[DFT-PBE] zinc tin nitride (11-20) [R3m], 5.1 Å thick layer: valence band maximum below the vacuum level = 5.25 eV
[rev-vdW-DF2] 2H-tungsten diselenide [P63/mmc], Fe_{W} defect, 12.5% Fe-doped, under +4.5% (0001) epitaxial strain: net spin magnetization integrated over the cell = 2.003 μB, max. atomic spin moment m_s = 1.714 μB
[PET-MAD-S 1.6 (machine-learned potential)] ordered In0.5Ga0.5P0.5Sb0.5 (11-20) [R3m], 6.4 Å thick layer: E_surf = 0.44 J/m^2
[DFT-PBEsol] TiBrCl (100) [P4/nmm], 11.5 Å thick layer: max. atomic spin moment m_s = 1.674 μB
[HSE06@PBE] BiSb3S3Te3 [Cm]: calculated bandgap energy = 0.52 eV
[PET-MAD-S 1.6 (machine-learned potential)] brookite TiO2 [Pbca]: atomic volume = 10.7 A^3/atom; vs lab value: volume = 10.72 Å³/atom (diffraction)
[DFT-PBEsol] VNbO4 (100) [Imm2], 5.9 Å thick layer: workfunction = 4.19 eV
[rVV10] In2S2Se (100) [C2], 9.9 Å thick layer: conduction band minimum below the vacuum level = 5.19 eV
[PBE+D3(BJ)] CsICl2 [R-3m], S substituting for I, 1 in 8: net spin magnetization integrated over the cell = 1 μB, max. atomic spin moment m_s = 0.732 μB
[DFT-PBE] CsK2ScV2O8 [P-3m1]: CBM effective mass = 1.30 m_0
[SevenNet-0 (machine-learned potential)] SrPbTi2O6 [I-42m] (remark: doubtful: the cell and its end members may not have kept one structure): enthalpy of mixing ΔH_mix from the I4/mcm end members SrTiO3 and PbTiO3 = 0.311 meV/atom
[DFT-PBEsol] ordered Cd0.5Zn0.5S0.5Se0.5 [R3m], V_{S}^× defect, supercell of 28 atoms: calculated maximum gap around the Fermi energy = 1.813 eV, calculated electronic gap between occupied and empty levels = 1.813 eV; vs lab value: Cd0.5Zn0.5S0.5Se0.5 (wurtzite, P63mc): band gap = 2.45 eV (film, 300 K, optical transmission)
[DFT-PBE] Pb3S2Se [I4/mmm], neutral Cu interstitial, 30-atom cell: maximum displacement of a host atom from its unrelaxed position = 0.344 Å
[PBE+D3(BJ)] beta-Si3N4 [P63/m], C substituting for N (site 1 of 2), 1 in 16: net spin magnetization integrated over the cell = 1 μB, max. atomic spin moment m_s = 0.383 μB
[DFT-PBE] potassium tetrachloropalladate [P4/mmm] (remark: doubtful: it includes the strain energy of another functional's geometry): E_form = -1.42 eV per atom; vs lab value: formation enthalpy = -1095 kJ/mol, or -1.621 eV/atom (298 K)
[r2SCAN+rVV10] AlB2-type magnesium diboride [P6/mmm], O_{i}^× defect, supercell of 24 atoms: electronic DOS in a window of about ±0.4 eV centered on the Fermi energy = 0.170 states/eV per atom